Simulation summary

With PBEsol, we obtain for hexagonal MgIn2As2 [P6_3/mmc] (remark: without LO-TO splitting) a maximum zone-center phonon frequency (no LO-TO splitting) of 242 cm^-1.
Calculations on tetragonal Li2BaSiTe4 [I-42m] with PBEsol (remark: without LO-TO splitting) yield a maximum zone-center phonon frequency (no LO-TO splitting) of 349 cm^-1.
Calculations on monoclinic NiAgCu2Al6 [Cm] with PBEsol (remark: without LO-TO splitting) yield a maximum zone-center phonon frequency (no LO-TO splitting) of 381 cm^-1.
Calculations on tetragonal FrCuF3 [I4/mcm] with PET-MAD-S 1.6 (machine-learned potential) (remark: without LO-TO splitting) yield a maximum zone-center phonon frequency (no LO-TO splitting) of 534 cm^-1.
Calculations on monoclinic Y2SnTe4 [C2/m] with PBEsol (remark: without LO-TO splitting) yield a maximum zone-center phonon frequency (no LO-TO splitting) of 178 cm^-1.
Calculations on monoclinic Ga3Al2As3Sb2 [Cm] with PET-MAD-S 1.6 (machine-learned potential) (remark: without LO-TO splitting) yield a maximum zone-center phonon frequency (no LO-TO splitting) of 347 cm^-1.
With PBEsol, we obtain for Pb6Se5Te [C2/m] (remark: without LO-TO splitting) a maximum zone-center phonon frequency (no LO-TO splitting) of 136 cm^-1.
With MACE-MPA-0 (machine-learned potential), we obtain for cubic ScPtPdIn [F-43m] (remark: without LO-TO splitting) a maximum zone-center phonon frequency (no LO-TO splitting) of 186 cm^-1.
With PET-OMAD-S (machine-learned potential), we obtain for trigonal Sc2CuGa3 [P3m1] (remark: without LO-TO splitting) a maximum zone-center phonon frequency (no LO-TO splitting) of 257 cm^-1.
Calculations on hexagonal LaTaSi3 [P6_3/mmc] with PBEsol (remark: without LO-TO splitting) yield a maximum zone-center phonon frequency (no LO-TO splitting) of 479 cm^-1.
With PBEsol, we obtain for tetragonal YIr2GaSi [P4/nmm] (remark: without LO-TO splitting) a maximum zone-center phonon frequency (no LO-TO splitting) of 474 cm^-1.
Calculations on monoclinic MgGeO3 [P2_1/m] with MACE-MPA-0+D3(BJ) (machine-learned potential) (remark: without LO-TO splitting) yield a maximum zone-center phonon frequency (no LO-TO splitting) of 813 cm^-1. Measurements on MgGeO3 (R-3) find a highest zone-centre phonon of 722 cm⁻¹ (powder, Raman and infrared spectroscopy).